Computed values

## GaZn5 in P-3m1
r²SCAN results
volume: 15 Å³/atom

## ordered Ta0.25Nb0.75N in Cm
GGA-PBEsol results
remark: doubtful: two programs disagree under PBEsol
E_f: -1.3 eV/atom

## 9R-BaSiO3, -3% [1-100] uniaxial strain
r2SCAN+D4 results
remark: without LO-TO splitting
highest-frequency Γ mode without LO–TO splitting: 818 cm⁻¹

## Ta-Nb-Hg-In compound TaNb2Hg6In3 in Cmmm
GGA-PBEsol results
remark: without LO-TO splitting
highest-frequency Γ mode without LO–TO splitting: 203 cm⁻¹

## SrCu2Te2 in I4/mmm
PET-MAD-S 1.6 (machine-learned potential) results
remark: doubtful: the cell is unstable against strain in DFT
bulk modulus B: 51 GPa

## HfTiNS in P63mc
GGA-PBEsol results
E_f: -1.7 eV/atom

## NaLiCdO2 in P3m1, +3% biaxial strain in the (11-20) plane
GGA-PBEsol results
volume: 13 Å³/atom

## CsRbLi4I6 (cesium rubidium lithium iodide) in C2/m
r²SCAN results
electron band mass: 0.33 m₀

## Th2NAsO in P3m1, biaxially strained by +1.5% in the (0001) plane
r2SCAN+D3(BJ)-ATM results
calculated min. direct gap: 1.519 eV

## Cs3Bi2Br9 (cesium bismuth bromide) in P-3m1
HSE results
calculated band-gap energy: 3.3 eV
observed: optical gap = 2.58 eV (layered vacancy-ordered triple perovskite, powder, 300 K, diffuse reflectance)

## Ag3Te2 (silver telluride) in P-3m1
GGA-PBEsol results
volume: 23 Å³/atom

## Y3AuAl3Ge2 (yttrium gold aluminum germanide) in P-62m
GGA-PBEsol results
E_f: -0.8 eV/atom